When Sc3VO6 (R-3, No. 148) is calculated with HSE06, the magnetization M is 0.20 μ_B/atom.
When Ti3NbC4 (Cmmm) is calculated with r²SCAN, the magnetization M is 0.00 μ_B/atom.
We ran r²SCAN on NdNiSn (Pnma, No. 62) (remark: 4f moments left out) and found that its magnetization M is 0.00 μ_B/atom. Experiment gives NdNiSn (Pnma) a saturation moment per atom of 0.64 μB (single crystal, in a saturating field, along b, 2 K, SQUID magnetometry).
We ran r²SCAN on HoFe2Al (Pmma) (remark: 4f moments left out; the magnetic order is undecided) and found that its magnetization M is 1.05 μ_B/atom.
When SbPO2F6 (P-1, No. 2) is calculated with r²SCAN+rVV10, the magnetization M is 0.00 μ_B/atom.
We ran r²SCAN+rVV10 on Au2SnSeS2 (Cmc21) and found that its magnetization M is 0.00 μ_B/atom.
When Hf5Sn3 (P63/mcm, No. 193) is calculated with r²SCAN, the magnetization M is 0.00 μ_B/atom.
When A15 Mo3Ir is calculated with r²SCAN, the magnetization M is 0.00 μ_B/atom.
We ran r²SCAN+U+rVV10 on Ni4(PO4)3 (I-42d, No. 122) (remark: the magnetic order is undecided) and found that its magnetization M is 0.37 μ_B/atom.
When BiInTe2 (R-3m, No. 166) is calculated with r²SCAN+rVV10, the magnetization M is 0.00 μ_B/atom.
We ran r²SCAN on Li4CdO3 (Imm2) and found that its magnetization M is 0.00 μ_B/atom.
When Gd3Ni7B2 (P63/mmc, No. 194) is calculated with r²SCAN (remark: the magnetic order is undecided), the magnetization M is 0.60 μ_B/atom. In experiments on it, the saturation moment per atom is 1.74 μB (4.2 K, at 7 T).
We ran r²SCAN+rVV10 on As2Te2S (R-3m, No. 166) and found that its magnetization M is 0.00 μ_B/atom.
We ran HSE06+D3 on CuIn3As2Te2 (P-4m2) and found that its magnetization M is 0.00 μ_B/atom.
When CrB-type YSi (Cmcm) is calculated with r²SCAN, the magnetization M is 0.00 μ_B/atom.
When Ca3ScAu4 (Im-3m, No. 229) is calculated with r²SCAN, the magnetization M is 0.00 μ_B/atom.
When LiCa3OsO6 (R-3c, No. 167) is calculated with r²SCAN, the magnetization M is 0.00 μ_B/atom.
When HfTi2N4 (Cmcm, No. 63) is calculated with r²SCAN+rVV10, the magnetization M is 0.00 μ_B/atom.
We ran r²SCAN on MnCo2Ga4 (P4/mmm) (remark: the magnetic order is undecided) and found that its magnetization M is 0.00 μ_B/atom.
We ran PBEsol on TiRe (Pm-3m, No. 221) and found that its magnetization M is 0.00 μ_B/atom.
We ran PBE0 on Ba5(BO3)3Cl (C2221) and found that its magnetization M is 0.00 μ_B/atom.
We ran r²SCAN on Hf2Mn3Ni (R-3m, No. 166) and found that its magnetization M is 1.29 μ_B/atom.
When TiCoBi (F-43m, No. 216) is calculated with r²SCAN, the magnetization M is 0.00 μ_B/atom.
When Zr2CN (R-3m, No. 166) is calculated with r²SCAN, the magnetization M is 0.00 μ_B/atom.
We ran PBEsol on C54 TiGe2 (Fddd) and found that its magnetization M is 0.00 μ_B/atom.
When pyroxmangite (manganese metasilicate) is calculated with r²SCAN+U (remark: the magnetic order is undecided), the magnetization M is 0.00 μ_B/atom.
When diiron nitride (P-1, No. 2) is calculated with r²SCAN, the magnetization M is 1.05 μ_B/atom. Measurements on Fe2N (ζ, Pbcn) find a saturation moment per atom of 0.033 μB.
We ran r²SCAN on Rh2MnAl (Fm-3m) and found that its magnetization M is 0.00 μ_B/atom.
We ran r²SCAN on ScPt2B (P6222, No. 180) and found that its magnetization M is 0.00 μ_B/atom.
When NaRhTe2 (P-3m1, No. 164) is calculated with r²SCAN, the magnetization M is 0.00 μ_B/atom.
We ran optB86b-vdW on BiSbTe2 (P3m1, No. 156) and found that its magnetization M is 0.00 μ_B/atom.
When SrSm3Mn4O12 (Pm, No. 6) is calculated with r²SCAN (remark: 4f moments left out), the magnetization M is 0.75 μ_B/atom.